Computed values

Task: estimate the PBE0 result for Sn2Ge2STe3 [R3m, No. 160] (under biaxial strain of -1.5% in the (0001) plane).
Answer: calculated Eg^dir 1.350 eV

Task: estimate the TASK result for InAlPAs [Pmm2, No. 25] (at the lattice parameters of InGaPAs).
Answer: calculated Eg^dir 1.890 eV

Q: What does r²SCAN give for Ge3Si5 [R3m, No. 160] (uniaxial [0001] strain of -1.6%)?
A: The calculated Eg^dir is 0.970 eV.

Q: What does HISS give for Zn7S4Te3 [R3m, No. 160]?
A: The calculated Eg^dir is 1.488 eV.

Task: estimate the HISS result for GaTaO4 [Cmmm].
Answer: calculated Eg^dir 4.554 eV, directionally averaged hole effective mass (harmonic mean) 1.593 m0, Voigt–Reuss–Hill shear modulus 119.8 GPa, polycrystalline Young's modulus (Hill) 307.6 GPa, Hill-averaged Poisson ratio 0.283 and longitudinal sound speed in the polycrystalline material 6.984 km/s

Task: estimate the M06-2X result for Au2InAlS2Se2 [C2].
Answer: calculated Eg^dir 5.127 eV

Task: estimate the RS-DDH result for quartz (SiO2) [P3221, No. 154] ([1-100]–[0001] shear strain: +4.5%).
Answer: calculated Eg^dir 10.37 eV
As measured, unstrained SiO2 (P42/mnm) has an optical gap of 8.75 eV (single crystal, 290 K, optical absorption threshold).

Q: What does BEEF-vdW give for BaHfIrAl [F-43m, No. 216] (remark: doubtful: the gap is so narrow that the bands may be crossed or inverted)?
A: The calculated Eg^dir is 0.709 eV.

Q: What does HSE give for YAgSe2 [P-3m1]?
A: The calculated Eg^dir is 2.442 eV, the directionally averaged hole effective mass (harmonic mean) is 0.333 m0, the Voigt–Reuss–Hill shear modulus is 15.55 GPa, the polycrystalline Young's modulus (Hill) is 42.78 GPa, the C11 is 100.6 GPa and the C12 is 42.03 GPa.

Task: estimate the evGW0@r2SCAN result for BeCd3TeS3 [R3m, No. 160] (at the lattice parameters of BeHg3TeS3).
Answer: calculated Eg^dir 2.231 eV

Task: estimate the HSE06+D3 result for AsCl2Br [P1, No. 1] (pressure: 2 GPa).
Answer: calculated Eg^dir 3.113 eV

Task: estimate the rVV10 result for GeSi13 [R3m, No. 160].
Answer: calculated Eg^dir 1.403 eV